DFT results

[PET-OMat-S (machine-learned potential)] Ge9C (Imm2): ΔH_f = 0.21 eV per atom
[optB88-vdW] HfZr2N3 (Immm) (remark: doubtful: it includes the strain energy of another functional's geometry): ΔH_f = -2.05 eV per atom
[r2SCAN+D4] CsKS (F-43m): ΔH_f = -1.22 eV per atom
[TPSS] Sn2BiTaO6 (Pmm2) (remark: doubtful: it includes the strain energy of another functional's geometry): ΔH_f = -1.70 eV per atom
[PBEsol] WNbSi4 (P4/mmm): ΔH_f = -0.51 eV per atom
[PBEsol] WVSb2 (P-6m2) (remark: doubtful: it includes the strain energy of another functional's geometry): ΔH_f = 0.30 eV per atom
[PBE] MnW2Si (Fm-3m) (remark: not the ground state; doubtful: it includes the strain energy of another functional's geometry): ΔH_f = 0.10 eV per atom
[SevenNet-l3i5 (machine-learned potential)] InGa3O6 (Cm): ΔH_f = -1.70 eV per atom
[PBE+D4] RbKBi2O4 (C2): ΔH_f = -1.34 eV per atom
[MACE-MPA-0 (machine-learned potential)] PbZnSeTe (R3m): ΔH_f = -0.44 eV per atom
[LDA] Ba2BiSbS6 (Fm-3m): ΔH_f = -0.98 eV per atom
[r²SCAN] TaNSe (P2_1/c): ΔH_f = -0.83 eV per atom
[revTPSS] Zr5C2N3 (I4/mmm) (remark: doubtful: it includes the strain energy of another functional's geometry): ΔH_f = -1.56 eV per atom
[PBE+U] K2Fe3O4 (C2/c): ΔH_f = -1.50 eV per atom
[PBEsol] TaMoN2 (P-3m1): ΔH_f = -0.89 eV per atom
[PBE] CdHfO3 (Cm): ΔH_f = -2.37 eV per atom
[MS2] zinc-blende cadmium(II) sulfide (F-43m) (remark: doubtful: it includes the strain energy of another functional's geometry): ΔH_f = -0.65 eV per atom; vs measured: formation enthalpy -147.6 kJ/mol (powder, 298 K, oxide melt drop solution calorimetry)
[PBE] HfWN2 (P-6m2): ΔH_f = -0.87 eV per atom
[LDA] In2Ga2Sb3As (Pmm2): ΔH_f = -0.12 eV per atom
[PET-MAD-S 1.6 (machine-learned potential)] HfV2Nb2N5 (R3m): ΔH_f = -1.31 eV per atom
[LDA] NbReS4 (P-6m2) (remark: doubtful: it includes the strain energy of another functional's geometry): ΔH_f = -0.86 eV per atom
[PBE] BiPb2TaO6 (Pmm2): ΔH_f = -1.71 eV per atom
[vdW-DF-cx] Ni9Ga3C (P4/mmm) (remark: doubtful: it includes the strain energy of another functional's geometry): ΔH_f = -0.23 eV per atom
[SevenNet-l3i5 (machine-learned potential)] Cu4NBr (P-43m): ΔH_f = 0.45 eV per atom
[LDA] CdIn2SiO4 (P-3m1) (remark: doubtful: it includes the strain energy of another functional's geometry): ΔH_f = -1.37 eV per atom
[PBEsol] lanthanum titanium trioxide (P-3m1) (remark: doubtful: it includes the strain energy of another functional's geometry): ΔH_f = -2.93 eV per atom
[SevenNet-0 (machine-learned potential)] As2TaOsO8 (I-4): ΔH_f = -1.26 eV per atom
[LDA] Hg2GaAlO4 (P-3m1) (remark: doubtful: it includes the strain energy of another functional's geometry): ΔH_f = -1.75 eV per atom
[r2SCAN+rVV10] V4Pd2AlBi (Cm) (remark: doubtful: it includes the strain energy of another functional's geometry): ΔH_f = -0.03 eV per atom
[PBE+U] CsK2CrF6 (Fm-3m): ΔH_f = -3.02 eV per atom
[PET-OMat-S (machine-learned potential)] NbFeZn2 (P4/mmm): ΔH_f = 0.00 eV per atom
[PET-MAD-S 1.6 (machine-learned potential)] Mg2Hg4S3Se3 (P3m1): ΔH_f = -0.65 eV per atom